First-principles data

With G0W0 from r²SCAN, we obtain for dodecacalcium hepta-aluminate (Ca$_{12}$Al$_{14}$O$_{33}$) [I$\bar{4}$, #82] (on the r2SCAN structure) a calculated direct band gap of 4.01 eV. In experiments on Ca12Al14O33 (C12A7, I-43d), the band gap is 7.0 eV.

Calculations on Zn$_3$P$_2$S$_8$ [P$\bar{4}$n2, #118] (on the r2SCAN structure) with B3LYP yield a calculated E$_{gap}$ of 3.9 eV. Experiment gives it a band gap of 3.12 eV (optical).

Calculations on α-trilithium nitride (on the r2SCAN structure) with HISS yield a calculated direct band gap of 2.81 eV.

With optB88-vdW, we obtain for wurtzite-derived beryllium silicon nitride a modulus of elasticity in shear (isotropic) of 178 GPa, an E (polycrystalline average) of 422 GPa, an isotropic Poisson ratio ν of 0.185, an elastic stiffness c11 of 498 GPa, an elastic stiffness c12 of 118 GPa and an elastic stiffness c13 of 73.4 GPa.

With LAK, we obtain for niobium metal (Nb) a longitudinal wave velocity v$_l$ of 4.86 km/s, a transverse sound velocity v$_t$ of 1.72 km/s and a Debye temperature (Θ$_D$) of 211 K. As measured, Nb (Im-3m) has a longitudinal speed of sound of 5068 m/s (293 K), a transverse speed of sound of 2100 m/s (bcc) and a Debye temperature of 275 K (bcc, 298 K).

Calculations on TlAsS$_2$ [P2$_1$/c, #14] with r²SCAN0 yield a calculated E$_{gap}$ of 3.3 eV. Experiment gives TlAsS2 (P21/c) a band gap of 2.25 eV (lorandite, single crystal, polarized optical spectroscopy).

With r²SCAN+D3, we obtain for orthorhombic barium disilicate (remark: of the electrons alone, at long wavelengths) a refractive index n of 1.63 and a linear birefringence of 0.0291. Measurements on it find a refractive index of 1.617 (sanbornite (β, orthorhombic), at 589 nm, single value for biaxial crystal).

With revPBE, we obtain for tetraindium triselenide (In$_4$Se$_3$) [Pnnm, #58] a volume per atom of 31 Å3/atom.

With r²SCAN+D3, Reuss's bound, as under hydrostatic pressure, we obtain for BIBO (BiBO) a bulk modulus B of 29 GPa. Measurements on it find a bulk modulus of 38 GPa (high-pressure powder XRD).

Calculations on NaB$_{15}$ [Imma, #74] with LAK yield a volume per atom of 8 Å3/atom. In the lab, it shows a volume of 7.92 Å³/atom (diffraction).

Calculations on CaSnO3 [Pnma] with r²SCANh yield a bulk modulus B of 173 GPa. When it is measured, the bulk modulus is 163 GPa (GdFeO3-type perovskite, isothermal, from high-pressure compression).

With revPBE+D3, we obtain for β-Ge3N4 [P63/m] a lattice parameter a of 8.075 Å and a unit-cell parameter c of 3.096 Å. Experiment gives it a = 8.028, c = 3.077 Å (β).